Simulation summary

Calculations on ordered GeS0.75Se1.25 (space group C2, No. 5) with DFT-PBE yield an E_form of -0.28 eV/atom.

Calculations on MoO3-II (space group P21/m) with DFT-PBE yield a calculated E_g (direct) of 2.594 eV. Measurements on MoO3 (orthorhombic alpha-MoO3, Pnma) find a smallest direct gap of 3.2 eV (nanostructure, diffuse reflectance spectroscopy).

Calculations on the point defect Bi_Se (next to 4 Cd) in ZnCd2Se2Te (space group P3m1, No. 156) (doped with 12.5% bismuth) with DFT-PBEsol (remark: doubtful: the moment doesn't fit the electron count, so bands are partly filled on this k-mesh) yield a net spin magnetisation per cell of 0.556 μB and a highest spin magnetic moment among all atomic sites of 0.111 μB.

Calculations on a neutral Cu interstitial in Os3Sn15O14 (space group Cm) (32-atom cell) with DFT-PBEsol yield a calculated max. energy gap near E_F of 1.333 eV and a calculated energy of the lowest unoccupied state relative to the highest occupied state of 0.000 eV.